Simulation summary

Task: estimate the PET-MAD-S 1.6 (machine-learned potential) result for monoclinic Li2LuBiTe4 in P2/m, monoclinic.
Answer: bulk modulus 32 GPa

Q: What does MACE-MPA-0 (machine-learned potential) give for Hf2SnN MAX phase?
A: The bulk modulus is 155 GPa.

Task: estimate the MACE-MPA-0 (machine-learned potential) result for tetragonal FeCo2Sn4 in I4/mmm, tetragonal.
Answer: bulk modulus 76 GPa

Q: What does PBEsol give for Zr3GeO8 in Pmmm?
A: The bulk modulus is 209 GPa.

Q: What does PBEsol give for AgSbSn2 in P4/mmm?
A: The bulk modulus is 66 GPa.

Q: What does PBEsol give for tetragonal AgCd2GaS4 in I-42m, tetragonal?
A: The bulk modulus is 66 GPa.

Q: What does PBEsol give for rhombohedral HfSeH2 in R3m, rhombohedral?
A: The bulk modulus is 115 GPa.

Task: estimate the LDA result for CuAu-type CuInS2.
Answer: bulk modulus 82 GPa
As measured, CuInS2 (I-42d) has a bulk modulus of 75 GPa.